First-principles data

crystal  symmetry  system  functional  remark  result  lab value
La3Ti2N3O4  I-4m2  -1% uniaxial strain along [001]  PBEsol  -  mean transverse normal strain 0.305 %  -
LaCu2  P6/mmm  at 6 GPa  PBE  -  density of electronic states g(E) within roughly 0.2 eV on either side of the Fermi level 0.606 states/eV per atom; ⟨v_F⟩ 5.297 10⁵ m/s  -
InGa4AlN6  Cm  +1% axial strain in the [100] direction  HSE06@PBE  -  calculated direct gap E_g,dir 2.870 eV  -
ordered Mg2Ge0.5Si0.5O4  P3m1  -  rigid-ion Morse (force field)  -  bulk modulus B_0 110 GPa  -
iron selenide  P63/mmc  moments aligned ferromagnetically  PBEsol  -  volume 15 Å³ per atom  FeSe (P63/mmc): volume = 17.06 Å³/atom (diffraction)
PbZnSSe  Pmm2  -  LDA  -  lowest zone-center optical phonon frequency (negative if imaginary) 43.23 cm-1  -
K3LiCr2O8  P-3m1  -  MACE-MPA-0 (machine-learned potential)  without LO-TO splitting  ω_max(Γ) 964 cm-1  -
KBiHf2O6  Amm2  -  GW (G0W0@PBEsol)  -  calculated bandgap 5.0 eV  -
Au2ZnSnTe4  I-42m  -  PBEsol  -  volume 31 Å³ per atom  -
VPtSe4  C2/m  -2.4% biaxial strain in the (100) plane  optB88-vdW  -  magnetization M 0.2 μB per atom  -
YCd3  Fm-3m  -  r2SCAN  -  volume 23 Å³ per atom  volume = 25.45 Å³/atom (diffraction)
NiW  P4/mmm  sheared by +3.6% between the [100] and [001] axes  PBE  -  calculated bandgap 0.0 eV  -
Cu2Cd2N  P4/mmm  under an applied pressure of 6 GPa  PBE  -  density of electronic states g(E) within roughly 0.2 eV on either side of the Fermi level 0.351 states/eV per atom  -
baddeleyite-type titanium dioxide  P21/c  -  PBEsol  -  volume 10 Å³ per atom  volume = 8.68 Å³/atom (diffraction)
ordered Ta0.25Nb0.75N  Pmm2  -  PBE  -  volume 11 Å³ per atom  -
Ru4Ir3  P3m1  -0.75% axial strain in the [11-20] direction  LDA  -  calculated bandgap 0.0 eV  -
α-tin  -  -  r2SCAN  -  density of electronic states g(E) within roughly 0.2 eV on either side of the Fermi level 0.031 states/eV per atom; polycrystalline shear modulus in the Voigt-Reuss-Hill approximation 25.20 GPa; Hill-averaged Young's modulus 63.51 GPa; elastic stiffness c11 67.77 GPa; elastic stiffness c12 32.36 GPa; elastic stiffness c44 31.92 GPa  C11 = 69 GPa (gray tin, 300 K), C12 = 29 GPa (diamond), C44 = 36.2 GPa (gray tin, 300 K); Sn (I41/amd): shear modulus = 20.8 GPa (polycrystal, rolled), Young's modulus = 55 GPa (298 K)
GaAlBP3  P3m1  -  PET-MAD-S 1.6 (machine-learned potential)  -  bulk modulus B_0 97 GPa  -
Li5NCl2  R-3m  at 3 GPa  PBEsol  -  volume 12 Å³ per atom  -
Pb4SSeTe2  Pmm2  +0.8% biaxial strain in the (010) plane  PET-OMAD-S (machine-learned potential)  -  E_strain 1.510 meV per atom; average in-plane stress (tensile positive) 0.976 GPa  -
Mg2Ag3In3  P-6m2  -  BLYP  -  volume 23 Å³ per atom  -
CoNiSn4  P4/mmm  -  RPBE  -  elastic stiffness c33 167.5 GPa; elastic stiffness c44 37.58 GPa; VRH Poisson's ratio 0.297; polycrystalline P-wave velocity 4.376 km/s; v_t (polycrystal) 2.352 km/s; Debye temperature Θ_D from the average sound velocity 284.2 K  -
Mg2CuGeO4  Cm  -  rev-vdW-DF2  -  volume 10 Å³ per atom  -
ordered Ta0.25Nb0.75S2  C2/m  under an applied pressure of 5 GPa  BLYP  -  volume 20 Å³ per atom  -
Ge2MnS4  -  free-standing 2D crystal  LDA  -  highest spin moment of any atom 2.409 Bohr magnetons  -
ordered Zr0.5Ti0.5N  P4/mmm  -  LDA  -  density of electronic states g(E) within roughly 0.2 eV on either side of the Fermi level 0.422 states/eV per atom; ⟨v_F⟩ 7.169 10⁵ m/s  -
Bi2Te3-type indium(III) telluride  -  -  PBE+D3(BJ)  -  ρ_calc 6.785 g/cm3; average nearest-neighbor distance 2.951 Å; a 4.286 Å; cell parameter along the c axis 28.27 Å; mean distance between the indium site and the 6 closest atoms 3.018 Å  a = 4.27, c = 29.65 Å (tetradymite type, high-pressure phase); In2Te3 (β, sphalerite, F-43m): density = 5.73 g/cm³
ordered Mg0.5Cd0.5Te  R-3m  -  PBEsol  -  volume 27 Å³ per atom  -
La2ScAlO6  I4/m  -  PBEsol  -  volume 12 Å³ per atom  -
ordered W0.25Mo0.75Te2  Pmm2  +2% strain along [001], no Poisson relaxation  optB88-vdW  -  calculated bandgap 0.7 eV  -
lanthanum aluminate  I4/mcm  -  PBE  -  a 5.382 Å; cell parameter along the c axis 7.661 Å; ρ_calc 6.402 g/cm3; average nearest-neighbor distance 2.040 Å; minimum distance from La to its nearest neighbors 2.533 Å; d_max from La to its first coordination shell 2.878 Å  LaAlO3 (pseudocubic perovskite, R-3c): density = 6.51 g/cm³ (single crystal, 298 K)
ordered NiGe0.25Si0.75  R3  -0.5% (0001) biaxial strain  r2SCAN  -  density of electronic states g(E) within roughly 0.2 eV on either side of the Fermi level 0.313 states/eV per atom; E_strain 0.509 meV per atom; average in-plane stress (tensile positive) -1.372 GPa  -